At the DFT-PBEsol level, trigonal CoAlNi in P3m1 shows an average volume per atom of 11 A^3/atom.
According to DFT-PBEsol, alpha-MgSO₄ (uniaxially strained by -1.5% along [010]) has an average volume per atom of 11 A^3/atom. Measurements on unstrained MgSO4 (Cmcm) find a volume of 11.03 Å³/atom (300 K, diffraction).
According to PET-MAD-S 1.6+D3(BJ) (machine-learned potential), tetragonal LiAlO₂ in P4₁2₁2 (+0.8% isotropic strain within the (001) plane) has an average volume per atom of 10 A^3/atom. In experiments on unstrained LiAlO2 (P41212), the volume is 10.43 Å³/atom (345 K, diffraction).
According to PBE+D3(BJ), trigonal TaWS₄ in P-3m1 has an average volume per atom of 18 A^3/atom.
According to EAM (force field), orthorhombic TiTaW₆ in Pmmm (+1.6% isotropic strain within the (001) plane) has an average volume per atom of 17 A^3/atom.
According to DFT-PBEsol, orthorhombic W₂MoO₉ in Cmmm (+3.6% isotropic strain within the (001) plane) has an average volume per atom of 16 A^3/atom.
According to r2SCAN+rVV10, GeSSe in P3m1 has an average volume per atom of 21 A^3/atom.
At the SevenNet-l3i5 (machine-learned potential) level, trigonal Ga₄Al₂N₃As₃ in P3m1 shows an average volume per atom of 17 A^3/atom.